First-principles data

When platinum dioxide (PtO₂) (space group Pbcn) is calculated with r2SCAN+rVV10, the atomic volume is 10.6 A^3/atom.
We ran PBE on ZrBeN₂ (space group P2₁/c) and found that its atomic volume is 10.1 A^3/atom.
When NaMn2SbTe (space group I41md) is calculated with r2SCAN, the atomic volume is 27.6 A^3/atom.
When SrV2O6 (space group C2/c) is calculated with r2SCAN, the atomic volume is 17.6 A^3/atom. In experiments on SrV2O6 (Pnma), the volume is 12.49 Å³/atom (diffraction).
We ran PBE0 on rubidium tetrafluoroberyllate (Rb₂BeF₄) (space group Pnma) and found that its atomic volume is 16.9 A^3/atom. In the lab, Rb2BeF4 (Pnma) shows a volume of 16.21 Å³/atom (diffraction).
When Mn3Co3B2 (space group Amm2) is calculated with r2SCAN, the atomic volume is 10.1 A^3/atom.
When Hf₃Fe₄LuO₁₂ (space group Pc) is calculated with r2SCAN+U, the atomic volume is 11.3 A^3/atom.
We ran PBE on CaO₂H₂ (space group Pmn2₁) and found that its atomic volume is 14.4 A^3/atom. As measured, CaO2H2 (P-3m1) has a volume of 10.96 Å³/atom (diffraction).